Calculated properties

hexagonal close-packed Mg
functional: DFT (r2SCAN)
ρ<sub>ph</sub>(300 K) in the ab plane: 4.469 μΩ·cm
c-axis resistivity due to electron-phonon scattering at room temperature: 3.690 μΩ·cm
λ<sub>e</sub>-ph: 0.232
electron MFP at room temperature: 26.94 nm
measured: resistivity 4.54 μΩ cm (single crystal, in the basal plane, 291 K), resistivity 3.9 μΩ cm (hcp, along c, 293 K), electron–phonon coupling constant 0.35 (empirical, from tunnelling, Tc and specific heat)

Al<sub>2</sub>Ir [P4/mmm]
functional: DFT (PBEsol)
ρ<sub>ph</sub>(300 K) in the ab plane: 7.976 μΩ·cm
c-axis resistivity due to electron-phonon scattering at room temperature: 15.73 μΩ·cm
λ<sub>e</sub>-ph: 0.482
electron MFP at room temperature: 15.16 nm

Ti2AlN [P63/mmc], +1% biaxial strain in the (0001) plane
functional: DFT (r2SCAN)
ρ<sub>ph</sub>(300 K) in the ab plane: 16.16 μΩ·cm
c-axis resistivity due to electron-phonon scattering at room temperature: 24.55 μΩ·cm
λ<sub>e</sub>-ph: 0.285
electron MFP at room temperature: 8.110 nm
measured: unstrained Ti2AlN (P63/mmc): resistivity 25 μΩ cm (300 K, residual resistivity ratio 8.6)

211 MAX phase AlV<sub>2</sub>C
functional: DFT (r2SCAN)
ρ<sub>ph</sub>(300 K) in the ab plane: 14.45 μΩ·cm
c-axis resistivity due to electron-phonon scattering at room temperature: 64.03 μΩ·cm
λ<sub>e</sub>-ph: 0.358
electron MFP at room temperature: 6.749 nm
measured: resistivity 25 μΩ cm (300 K)

rock-salt LuS [Fm-3m], +0.75% biaxial strain in the (001) plane
functional: DFT (PBEsol)
ρ<sub>ph</sub>(300 K) in the ab plane: 22.66 μΩ·cm
c-axis resistivity due to electron-phonon scattering at room temperature: 20.47 μΩ·cm
λ<sub>e</sub>-ph: 0.746
electron MFP at room temperature: 4.325 nm

TiMoN [I41md]
functional: DFT (PBEsol)
remark: doubtful
ρ<sub>ph</sub>(300 K) in the ab plane: 83.20 μΩ·cm
c-axis resistivity due to electron-phonon scattering at room temperature: 178.8 μΩ·cm
λ<sub>e</sub>-ph: 1.019
electron MFP at room temperature: 1.481 nm

NiAs-type CuSn, +2% uniaxial strain along [0001], other dimensions held
functional: DFT (PBEsol)
ρ<sub>ph</sub>(300 K) in the ab plane: 5.376 μΩ·cm
c-axis resistivity due to electron-phonon scattering at room temperature: 7.205 μΩ·cm
λ<sub>e</sub>-ph: 0.339
electron MFP at room temperature: 15.89 nm

4H-Ag
functional: DFT (PBEsol)
ρ<sub>ph</sub>(300 K) in the ab plane: 1.880 μΩ·cm
c-axis resistivity due to electron-phonon scattering at room temperature: 1.775 μΩ·cm
λ<sub>e</sub>-ph: 0.131
electron MFP at room temperature: 47.69 nm
measured: Ag (Fm-3m): resistivity 1.63 μΩ cm (bulk), resistivity 1.6 μΩ cm (300 K), electron–phonon coupling constant 0.1 (empirical, from tunnelling, Tc and specific heat)

Nb<sub>2</sub>C [P-3m1]
functional: DFT (PBEsol)
ρ<sub>ph</sub>(300 K) in the ab plane: 35.37 μΩ·cm
c-axis resistivity due to electron-phonon scattering at room temperature: 33.55 μΩ·cm
λ<sub>e</sub>-ph: 0.397
electron MFP at room temperature: 7.179 nm
measured: Nb2C (hcp, P63/mmc): resistivity 65 μΩ cm (298 K)

CuAl<sub>2</sub> [P-3m1]
functional: DFT (r2SCAN)
ρ<sub>ph</sub>(300 K) in the ab plane: 4.066 μΩ·cm
c-axis resistivity due to electron-phonon scattering at room temperature: 7.619 μΩ·cm
λ<sub>e</sub>-ph: 0.264
electron MFP at room temperature: 22.62 nm
measured: CuAl2 (I4/mcm): resistivity 6 μΩ cm; CuAl2 (body-centered tetragonal, I4/mcm): resistivity 8 μΩ cm

Ti2C [R-3m]
functional: DFT (r2SCAN)
ρ<sub>ph</sub>(300 K) in the ab plane: 24.81 μΩ·cm
c-axis resistivity due to electron-phonon scattering at room temperature: 50.05 μΩ·cm
λ<sub>e</sub>-ph: 0.403
electron MFP at room temperature: 4.656 nm

alpha-NiS [P63/mmc]
functional: DFT (r2SCAN)
ρ<sub>ph</sub>(300 K) in the ab plane: 54.82 μΩ·cm
c-axis resistivity due to electron-phonon scattering at room temperature: 28.93 μΩ·cm
λ<sub>e</sub>-ph: 0.692
electron MFP at room temperature: 3.159 nm